## MnP-type NiSi (Pnma, #62)
SCAN results
remark: doubtful: it includes the strain energy of another functional's geometry
E_form: -0.50 eV/atom
measured: formation enthalpy = -20.6 kcal/mol (298 K)

## Bi2S3 (R-3m)
rev-vdW-DF2 results
remark: doubtful: it includes the strain energy of another functional's geometry
E_form: -0.48 eV/atom
measured: Bi2S3 (Pnma): formation enthalpy = -143.1 kJ/mol (298 K, tabulated standard enthalpy of formation)

## LaYO3 (P21/m)
GGA-PBEsol results
remark: doubtful: it includes the strain energy of another functional's geometry
E_form: -3.54 eV/atom

## Bi2 Ge4 Nb3 Sb2 Ta1 (I4mm, #107)
r²SCAN results
remark: doubtful: it includes the strain energy of another functional's geometry
E_form: -0.20 eV/atom

## Se3 Te1 Ti1 Zr1 (Pm, #6), 2D form, 1 layer
PBE+D3(BJ) results
E_form: -0.98 eV/atom

## F4 O8 Sb3 Ta1 (Fmmm, #69)
SevenNet-0 (machine-learned potential) results
E_form: -1.80 eV/atom

## Bi4 Ge2 Pb1 Sn1 Te10 (P1, #1)
GGA-PBEsol results
E_form: -0.16 eV/atom

## Ge1 Ru2 Si1 (P2_1, #4)
LDA results
remark: doubtful: it includes the strain energy of another functional's geometry
E_form: -0.48 eV/atom

## Al1 Ga5 P6 (P31m, #157)
GGA-PBE results
E_form: -0.46 eV/atom

## Ca2 Pt1 Zn1 (Amm2, #38)
PET-OMat-S (machine-learned potential) results
E_form: -0.66 eV/atom

## Al1 As3 Ga2 In3 P3 (P31m, #157)
GGA-PBEsol results
remark: doubtful: it includes the strain energy of another functional's geometry
E_form: -0.23 eV/atom

## δ-WN
r²SCAN results
remark: doubtful: it includes the strain energy of another functional's geometry
E_form: -0.19 eV/atom
measured: formation enthalpy = -24.5 kJ/mol, or -0.127 eV/atom (δ, WC-type, 298 K)

## Al6 Ni1 Pt2 Ru3 (Cmmm, #65)
r²SCAN results
E_form: -0.92 eV/atom

## Li2 N1 O6 P1 (R32, #155)
MACE-MPA-0 (machine-learned potential) results
E_form: -1.63 eV/atom

## Cd3 O4 Zn1 (P-43m, #215)
SevenNet-l3i5 (machine-learned potential) results
E_form: -1.10 eV/atom

## Fe1 La2 O6 Sc1 (R-3, #148)
r²SCAN+rVV10 results
remark: not the ground state
E_form: -3.34 eV/atom

## Al1 Ga2 N5 Y2 (Cm, #8)
LAK results
remark: doubtful: it includes the strain energy of another functional's geometry
E_form: -0.94 eV/atom

## Pt1 Si2 Ti1 (Pmn2_1, #31)
PET-MAD-S 1.6 (machine-learned potential) results
E_form: -0.59 eV/atom

## In1 Sn1 Sr1 (P6_3/mmc, #194)
GGA-PBEsol results
E_form: -0.55 eV/atom

## Pt4 Ru1 (I4/mmm, #139)
PET-MAD-S 1.6 (machine-learned potential) results
E_form: 0.00 eV/atom

## C1 Hf3 N2 (P-3m1, #164)
GGA-PBE results
E_form: -1.53 eV/atom

## B4 Ga1 Lu1 (Cmmm, #65)
LDA results
remark: doubtful: it includes the strain energy of another functional's geometry
E_form: -0.31 eV/atom

## O8 Si2 Sn1 Ti1 (P3, #143)
optB86b-vdW results
remark: doubtful: it includes the strain energy of another functional's geometry
E_form: -2.54 eV/atom

## S2 Se2 Sn1 Zr1 (Cm, #8), 2D form, 1 layer
rev-vdW-DF2 results
remark: doubtful: it includes the strain energy of another functional's geometry
E_form: -0.85 eV/atom

## Al1 Ga1 O6 Zn3 (Pm, #6)
WC results
remark: doubtful: it includes the strain energy of another functional's geometry
E_form: -1.87 eV/atom

## As2SSeBr2 (P21/m)
r²SCAN+D3(BJ)-ATM results
E_form: -0.40 eV/atom

## Cd5 S2 Se1 Te2 (R3m, #160)
GGA-PBEsol results
E_form: -0.47 eV/atom

## InAlSe2 (Cm)
MACE-MPA-0+D3(BJ) (machine-learned potential) results
remark: doubtful: it relaxed to a cell whose proportions differ from the given one's by over 8%
E_form: -0.54 eV/atom

## Hf4 O16 Si2 Sn1 Ti1 (P-4m2, #115)
LDA results
E_form: -3.38 eV/atom

## Al1 Ga1 In2 P4 (P-42m, #111)
MS2 results
remark: doubtful: it includes the strain energy of another functional's geometry
E_form: -0.40 eV/atom

## Pd1 Te2 (Pa-3, #205)
LDA results
E_form: -0.34 eV/atom
measured: Pd1 Te2 (P-3m1): formation enthalpy = -75.75 kJ/mol (298.15 K, solution calorimetry)

## Zr2Ag (I4/mmm)
optB88-vdW results
remark: doubtful: it includes the strain energy of another functional's geometry
E_form: -0.12 eV/atom